First-principles data

Within HSE, Cu7Ag (space group Fm-3m, #225) is found to have an enthalpy of formation of 0.0 eV per atom.
Within r2SCAN+D3(BJ), Pd7Cd (space group Fm-3m, #225) (-1.2% [110] uniaxial strain) is found to have a calculated Eg of 0.0 eV.
MgZnK2F6 (space group Fm-3m) was studied in HSE, where its enthalpy of formation equals -3.1 eV per atom.
Within r²SCAN, TaTi3C2N2 (space group P4/mmm) (on the lattice of HfTi3C2N2) is found to have a nearest-neighbor distance averaged over all atoms of 2.174 angstrom and an average Ta-site bond length (6 nearest neighbors) of 2.186 angstrom.
Nb (niobium) (space group Fddd, #70) was studied in GFN1-xTB (tight binding) (remark: doubtful: it relaxed to a cell whose proportions differ from the given one's by over 8%; without LO-TO splitting), where its top zone-centre optical mode equals 133 cm-1.
Within r²SCAN, Mg6GeO8 (space group Fm-3m) (-4.5% biaxial strain in the (001) plane) is found to have an energy difference ΔE with respect to the unstrained lattice of 46.74 meV atom⁻¹ and a mean in-plane stress σ∥ (positive = tensile) of -18.40 GPa.
Sc3MoRu2 (space group P4/mmm, #123) was studied in rMS-RPBEl, where its cell volume per atom equals 17 Å³ per atom.
ZrAu2Al (space group Fm-3m, #225) was studied in N12, where its cell volume per atom equals 18 Å³ per atom.
NbRhSn half-Heusler was studied in r²SCAN, where its cell volume per atom equals 20 Å³ per atom. In experiments on NbRhSn (F-43m), the volume is 19.21 Å³/atom (diffraction).
Within vdW-DF3-opt2, NbCoPd (space group Imm2) is found to have a cell volume per atom of 14 Å³ per atom.
ZnAl2SeTe3 (space group P1) was studied in GGA-PBEsol, where its static k value equals 11.
Within GGA-PBEsol, Pt5Ga (space group C2/m, #12) (remark: without LO-TO splitting) is found to have a top zone-centre optical mode of 202 cm-1.